{"compound": "Li2NaP2Y", "space_group": "P-3m1", "method": "PBEsol", "remark": "doubtful", "static dielectric constant": 27.7}
{"compound": "Ba2BiO6Ta", "space_group": "C2/m", "system": "+2% uniaxial strain along [100]", "method": "PBEsol", "static dielectric constant": 81.7}
{"compound": "AlAsInP", "space_group": "Pmm2", "system": "at 1.5 GPa", "method": "PBEsol", "remark": "doubtful", "static dielectric constant": 12.8}
{"compound": "Al2CaS4", "space_group": "I422", "system": "-0.8% uniaxial strain along [100]", "method": "PBEsol", "static dielectric constant": 12.2}
{"compound": "NbO8P2Rb", "space_group": "C2/m", "method": "PBEsol", "static dielectric constant": 11.3}
{"compound": "Ba7Li2O40P12Sn2", "space_group": "P-1", "method": "PBEsol", "static dielectric constant": 10.0}
{"compound": "Br5Cs2Sc", "space_group": "P4/mmm", "method": "PBEsol", "static dielectric constant": 8.0}
{"compound": "F6HfLiRb", "space_group": "P312", "method": "PBEsol", "static dielectric constant": 5.7}
{"compound": "InO3Si", "space_group": "P-31m", "method": "PBEsol", "static dielectric constant": 8.2}
{"compound": "wurtzite BrLi", "space_group": "P63mc", "method": "LDA", "static dielectric constant": 4.6, "lab value": "BrLi (Fm-3m): static permittivity 13.25 (tabulated)"}
{"compound": "Sr3TiGeO7", "space_group": "I4mm", "method": "PBEsol", "static dielectric constant": 43.9}
{"compound": "AlCu2InO4", "space_group": "R-3m", "method": "r²SCAN+D3(BJ)-ATM", "static dielectric constant": 9.1}
{"compound": "I6MgNaSc", "space_group": "P312", "method": "PBEsol", "static dielectric constant": 9.1}
{"compound": "GeO6PbS", "space_group": "P312", "method": "PBEsol", "static dielectric constant": 20.8}
{"compound": "KTlZn2P2", "space_group": "P-3m1", "method": "PBEsol", "remark": "doubtful", "static dielectric constant": 19.3}
{"compound": "Ca2F2Te", "space_group": "P-3m1", "method": "PBEsol", "static dielectric constant": 11.4}